When tetragonal lead hafnium zirconium oxide Pb2HfZrO6 [#123] is calculated with PBEsol, the volume is 14.0 Å³/atom.

When monoclinic ordered Mg0.5Hg0.5Se5 [#12] is calculated with SCAN (remark: doubtful: it includes the strain energy of another functional's geometry), the ΔE_f is -0.07 eV/atom.

When rhombohedral lithium indium telluride LiInTe2 [#160] is calculated with MACE-MPA-0 (machine-learned potential), the ΔE_f is -0.60 eV/atom.

We ran LAK on NaEuCd2 [P4/mmm] (remark: doubtful) and found that its mean Fermi speed is 5.372 10⁵ m/s.

When wurtzite InN [P63mc] is calculated with GFN1-xTB (tight binding), the K_0 is 77 GPa. Experiment gives it a bulk modulus of 125.5 GPa (wurtzite, fitted with unusually high pressure derivative 12.7, angle-dispersive X-ray diffraction).

We ran LDA on cubic Y-Cd compound YCd3 [#225] (external pressure of 3 GPa) and found that its volume is 20.3 Å³/atom. Experiment gives YCd3 (Fm-3m) at ambient pressure a volume of 25.45 Å³/atom (diffraction).

We ran AM05 on BaGeO3 [Amm2] and found that its v_t (polycrystal) is 2.351 km s⁻¹ and its Debye temperature derived from elastic moduli is 322.3 K.

When cubic ZrO2 [#225] is calculated with rigid-ion Morse (force field), the lowest optical-branch frequency at the BZ center (negative for an imaginary mode) is 435.8 cm^-1.

We ran Stillinger-Weber (force field) on trigonal CdHgSeTe [#156] (remark: without LO-TO splitting) and found that its highest Γ-point phonon frequency is 223 cm^-1.

We ran r2SCAN on WC-type NbN [#187] (biaxially strained by -4.5% in the (0001) plane) and found that its density of states N(E) averaged over approximately E_F ± 0.2 eV is 0.071 states/eV per atom, its strain energy is 117.0 meV atom⁻¹ and its mean in-plane normal stress in the tension-positive convention is -40.94 GPa.

When TaMo3S7Te [Cm] is calculated with r²SCAN+D3(BJ), the unit-cell edge length a is 25.70 angstrom, the cell length b is 3.258 angstrom, the unit cell dimension c is 5.633 angstrom, the mass density is 5.925 g/cc, the average nearest-neighbor distance is 2.436 angstrom and the lattice angle β of the conventional cell is 102.6 °.

We ran Stillinger-Weber (force field) on trigonal ordered Hg0.5Zn0.5Se [#156] (+3% [11-20]/[1-100] shear strain) and found that its strain energy is 1.891 meV atom⁻¹ and its stress in shear is 0.790 GPa.